DFT results

| Crystal | Symmetry | Functional | Result | experiment |
|---|---|---|---|---|
| Co2B | I4/mcm | HSE06 | spin moment of Co 1.82 μB | ordered moment = 0.81 μB (single crystal, for Co, magnetometry) |
| cubic Co3O4 | - | r²SCANh | spin moment of Co 2.43 μB | ordered moment = 3.26 μB (spinel, powder, for Co, 4.2 K, neutron diffraction) |
| corundum-type Co4Nb2O9 | - | RPBE | spin moment of Co 2.46 μB | ordered moment = 3 μB (for Co, approximate, neutron diffraction) |
| CoSb2O6 | P4_2/mnm | PBE+U | spin moment of Co 2.58 μB | ordered moment = 3.3 μB (for Co, give or take 0.2, extrapolated to 0 K, by neutron diffraction) |
| Co2Al5 | P6_3/mmc | revPBE | spin moment of Co 0.00 μB | - |
| calcite-type CoCO3 | - | AM05 | spin moment of Co 2.49 μB | - |
| cubic CoSe2 | - | rev-vdW-DF2 | spin moment of Co 0.09 μB | - |
| LuCo3B2 | P6/mmm | HSE06+D3 | spin moment of Co 1.24 μB | - |
| Heusler Co2MnSi | - | r²SCANh | spin moment of Co 1.09 μB; spin moment of Mn 3.24 μB | ordered moment = 0.75 μB (Heusler, for Co), ordered moment = 3.6 μB (L21, for Mn) |
| perovskite RbCoF3 | - | B3LYP | spin moment of Co 2.65 μB | RbCoF3 (phase not stated): ordered moment = 3 μB (for Co, 4.2 K) |
| CoGa2O4 | Imma | AM05 | spin moment of Co 2.41 μB | - |
| Heusler Co2TiAl | - | BEEF-vdW | spin moment of Co 0.67 μB | ordered moment = 0.35 μB (for Co) |
| BaCoF4 | Cmc21 | r²SCAN+rVV10 | spin moment of Co 2.56 μB | ordered moment = 3.4 μB (for Co, 4.7 K) |
| Heusler Co2TiGa | - | LAK | spin moment of Co 1.52 μB | - |
| alpha-CoI2 | - | r²SCANh | spin moment of Co 2.60 μB | - |